| formula | space group | case | theory | result | experiment |
|---|---|---|---|---|---|
| threefold-coordinated oxygen vacancy next to two Sn atoms in polar HfO2 at Δμ(O) = −4.5 eV | - | - | HSE06 hybrid DFT | first-electron thermal trap depth below the CBM 3.24 eV; E_opt of the first trapped electron 4.75 eV; binding energy (BE) 0.471 eV | - |
| SnSi10N12 | I-43m, No. 217 | - | r2SCAN meta-GGA | B_0 195 GPa | - |
| titanium tin oxide TiSnO4 | Cmmm, No. 65 | - | r2SCAN+rVV10, averaged at 300 K | avg. m_h* 1.70 m0 | - |
| Ni23B6 | Fm-3m | - | r2SCAN meta-GGA | calculated band gap E_g 0.00 eV | - |
| alpha-zinc aluminum sulfide | - | start: r²SCAN | G0W0@r2SCAN | min. E_g^dir (G0W0, r2SCAN start) 3.99 eV; energy of the minimum direct gap above E_g in r²SCAN-based G₀W₀ 0.03 eV | - |
| Ir4Ga4Sn | P4mm | no spin | r2SCAN meta-GGA | calculated density 14.05 g/cc; cohesive energy (E_coh) 5.15 eV atom⁻¹; density of states at the Fermi level 0.31 per eV per atom | - |
| Cs2LiScCl6 | R-3m | - | r2SCAN+rVV10 | volume per atom 26.8 Å³ per atom | volume = 27.66 Å³/atom (diffraction) |
| MgTe–ZnTe alloy (17% ZnTe) doped with N to 10^15.6 cm⁻³, grown at 600 °C, anion share 0.7 and a hydrogen partial pressure of 10^0 bar, with a post-growth anneal at 600 °C | - | - | VASP (PBEsol) | log₁₀ of the free-hole density n_h in cm⁻³ 15.51; dopant chemical potential relative to saturation -0.0875 eV | - |
| Pd3As | I-4 | - | r2SCAN meta-GGA | volume per atom 15.3 Å³ per atom | - |
| Ba3La3Rh11 | P3m1 | - | DFT (PBE) | calculated density 9.04 g/cc; cohesive energy (E_coh) 5.16 eV atom⁻¹; density of states at the Fermi level 0.83 per eV per atom | - |
| carbon-doped Al22Ga26N48 subjected to −0.5% strain | - | - | VASP (PBEsol, Makov-Payne) | (+/−) level depth -0.201 eV; U_eff 0.485 eV; photoionization energy 1.04 eV | - |
| Be- and Te-doped AlAs (N_Be = 10^19.12 cm⁻³, N_Te = 10^19.1 cm⁻³, T_growth = 900 °C, anion share = 0.34) | - | - | HSE (33% exact exchange) defect energies in mass action | log₁₀ of the free-hole density n_h in cm⁻³ 17.44; solid solubility as log10(atoms/cm³) 19.13; dopant chemical potential relative to saturation -0.0380 eV | - |